First-principles data

Formula & Space group & System & Functional & Remark & Result & measured \\
\hline
ScTiCu2 & P4/mmm & - & LDA & - & net magnetization 0.11 μ_B/atom & - \\
Ta₃WC₄ & #10 & - & SevenNet-l3i5 (machine-learned potential) & - & V/N 11.1 A^3/atom & - \\
ScInGa2O6 & R3 & R3 order with 75% unlike pairs & PET-OMat-S+D3(BJ) (machine-learned potential) & - & V/N 11.1 A^3/atom & - \\
ordered W₀.₅Mo₀.₅N & #25 & - & PBE & - & a-axis length 2.872 angstrom; cell parameter along the b axis 2.881 angstrom; c-axis lattice parameter 4.980 angstrom; D_calc 12.41 g/cm3; mean nearest-neighbour (NN) spacing 2.179 angstrom; shortest W nearest-neighbour distance 2.162 angstrom & - \\
Ta₂NbC₃ & #187 & -3% uniaxial strain along [0001] & PBEsol & - & V/N 12.7 A^3/atom & - \\
ordered Mg₀.₅Zn₀.₅O & #156 & - & LDA & - & heat of formation -2.36 eV atom⁻¹ & - \\
W₆RhPt & #123 & - & r²SCAN & - & calculated electronic band gap 0.00 eV & - \\
trigonal tellurium & #152 & at 3 GPa & PET-OMat-S+D3(BJ) (machine-learned potential) & - & lowest zone-centre optic mode frequency (negative when imaginary) 69.61 cm-1 & - \\
ordered MoTe₁.₅S₀.₅ & - & two-dimensional crystal, +1.2% biaxial strain in its plane & Stillinger-Weber (force field) & - & lowest zone-centre optic mode frequency (negative when imaginary) 92.20 cm-1 & - \\
14H-silicon carbide & - & at 5 GPa & GFN1-xTB (tight binding) & - & V/N 11.0 A^3/atom & SiC (P3m1) at ambient pressure: volume 10.35 Å³/atom (diffraction) \\
ordered AlSe₀.₇₅S₀.₂₅ & #156 & - & PBE+D3 & - & calculated direct gap Eg,dir 2.199 eV & - \\
Hf₂Nb₂CN₃ & #139 & at 10 GPa & r²SCAN & doubtful & c-axis lattice parameter 8.885 angstrom; D_calc 11.28 g/cm3 & - \\
MgCdSTe & #156 & +1% biaxial strain in the (0001) plane & PBE & - & total energy per atom referenced to zero strain 1.112 meV/atom; direction-averaged in-plane stress σip (positive for tension) 0.685 GPa & - \\
rock-salt CaSe & Fm-3m & +0.75% uniaxial strain along [110] & PBE & doubtful & effective mass of electrons 0.41 m_0 & - \\
half-Heusler NiMnSb & #216 & at 20 GPa & PBEsol & - & electronic density of states near the Fermi level (within about 0.2 eV) 0.320 states/eV per atom; Fermi velocity averaged over the Fermi surface 6.784 10⁵ m/s; spin polarization near EF 36.96 %; highest spin magnetic moment among all atomic sites 3.445 Bohr magnetons; polarization-averaged intraband plasma energy 5.745 eV; ⟨ρλ⟩ (orientational average) 12.69 10⁻¹⁶ Ω m² & NiMnSb (F-43m): plasma energy 4.46 eV (film, 300 K, IR reflectance); NiMnSb (F-43m) at ambient pressure: ordered moment 3.79 μB (for Mn, at 15 K, by polarised neutron scattering) \\
Co₇SnO₁₂ & #148 & - & r²SCAN & - & net magnetization 0.25 μ_B/atom & - \\
Ni₃Cu₃Sn₂ & #25 & +2.4% biaxial strain in the (001) plane & LDA & doubtful & maximum first-shell bond length around nickel 2.740 angstrom & - \\
galena (lead(II) sulfide) & #225 & - & LDA & - & calculated direct gap Eg,dir 0.181 eV & smallest direct gap 0.41 eV (rocksalt, 300 K) \\
TiVO₄ & #119 & +4.5% shear strain between [110] and [001] & PBE & - & mean nearest-neighbour (NN) spacing 1.906 angstrom; shortest Ti nearest-neighbour distance 1.925 angstrom; maximum first-shell bond length around titanium 2.024 angstrom & - \\
Ba₂NdSbO₆ & #148 & -3.6% uniaxial strain along [0001] & CHGNet 0.3.0 (machine-learned potential) & - & V/N 16.1 A^3/atom & unstrained Ba2NdSbO6 (Fm-3m): volume 15.59 Å³/atom (diffraction) \\
MoGeSi & #107 & - & r²SCAN & - & electronic density of states near the Fermi level (within about 0.2 eV) 0.085 states/eV per atom & - \\
bismuth scandate (BiScO₃) & #160 & - & SevenNet-0 (machine-learned potential) & - & V/N 15.1 A^3/atom & BiScO3 (C2): volume 13.73 Å³/atom (diffraction) \\
Zr₇NiSi₈ & #6 & - & MACE-MPA-0 (machine-learned potential) & - & V/N 17.2 A^3/atom & - \\
TiIr₃O₈ & #10 & +3% uniaxial strain along [001], other dimensions held & r²SCAN & - & electronic density of states near the Fermi level (within about 0.4 eV) 0.407 states/eV per atom & - \\
Ba₂ZrTiO₆ & #38 & +2% biaxial strain in the (100) plane & RPBE & - & calculated direct gap Eg,dir 3.416 eV & - \\
Co2Al5 & P63/mmc & -3% biaxial strain in the (0001) plane & r²SCAN & - & V/N 12.9 A^3/atom & unstrained Co2Al5 (P63/mmc): volume 13.67 Å³/atom (diffraction) \\
berndtite (tin disulfide) & #164 & - & PBE+D3(BJ) & - & D_calc 4.505 g/cm3; mean nearest-neighbour (NN) spacing 2.584 angstrom; a-axis length 3.670 angstrom; c-axis lattice parameter 5.777 angstrom; minimum distance from Sn to any other atom 2.584 angstrom & density 4.5 g/cm³ (hexagonal), a = 3.64 Å (hP3) \\
manganese diselenide (MnSe₂) & #205 & spins alternating (001) planes & LDA & - & net magnetization 0.00 μ_B/atom & MnSe2 (P-3m1): saturation moment per atom 1.3 μB (monolayer, film, approximate, MBE-grown on GaSe-seeded GaAs) \\
VMoC₂ & #123 & +2.25% biaxial strain in the (110) plane & r²SCAN & - & electronic density of states near the Fermi level (within about 0.2 eV) 0.574 states/eV per atom; Fermi velocity averaged over the Fermi surface 5.306 10⁵ m/s & - \\
zinc sulphide (ZnS) & #186 & +2% biaxial strain in the (0001) plane & PBEsol & - & V/N 19.8 A^3/atom & unstrained ZnS (4-layer polytype, P63mc): volume 19.81 Å³/atom (diffraction) \\
GaB₂N₂P & #156 & - & LDA & - & a-axis length 2.983 angstrom; c-axis lattice parameter 7.389 angstrom; D_calc 4.384 g/cm3; mean nearest-neighbour (NN) spacing 1.640 angstrom & - \\
Hf₃Si₃N₈ & #6 & - & PBE & - & mean bond length between the Hf site and its 4 nearest neighbours 2.045 angstrom & - \\